According to SevenNet-l3i5 (machine-learned potential), tetragonal FeCoNiAl in P4mm, No. 99 has a ΔE_f of -0.35 eV per atom.
According to DFT-PBEsol, cubic cadmium gallium sulfide in Fd-3m, No. 227 (+2.4% uniaxial deformation along [001], cell otherwise fixed) (remark: doubtful) has a directional harmonic mean hole mass ⟨1/m_h*⟩⁻¹ of 0.683 mₑ. When unstrained CdGa2S4 (I-4) is measured, the hole mass is 0.59 m_e (single crystal, 10 K, analysis of measured exciton spectra).